crystal; space group; case; lab value; functional; remark; result
AgAu2PSe4; I222; under an applied pressure of 1.5 GPa; -; HSE06; without LO-TO splitting; maximum zone-center phonon frequency (no LO-TO splitting) 446 cm-1
LiCo2Si; Fm-3m; -; -; r2SCAN; -; atomic volume 10 Å3/atom
BaSr2I6; R-3m; -; -; r²SCAN+rVV10; without LO-TO splitting; maximum zone-center phonon frequency (no LO-TO splitting) 147 cm-1
Ti3GaB; Cmcm; -; -; optB88-vdW; -; mean density of states in a window of roughly ±0.4 eV centred on EF 0.838 states/eV per atom
SrPbCu2O2Te2; P3m1; -; -; PBEsol+DMFT; -; "largest long-lived d-shell local moment in the paramagnetic state 0.016 μB; largest equal-time local magnetic moment of any d shell 0.424 μB; m*/m_band 1.008"
Ti4CN3; Amm2; -; -; HSE06; -; net magnetization 0.3 μB per atom
Nb3Au; P4/mmm; -; Nb3Au (Pm-3n): band gap = 0 eV (a metal, no gap); OFR2; -; calculated energy gap 0.0 eV
SrMg2H6; P4/mmm; at 8 GPa; -; MACE-MPA-0 (machine-learned potential); without LO-TO splitting; maximum zone-center phonon frequency (no LO-TO splitting) 2092 cm-1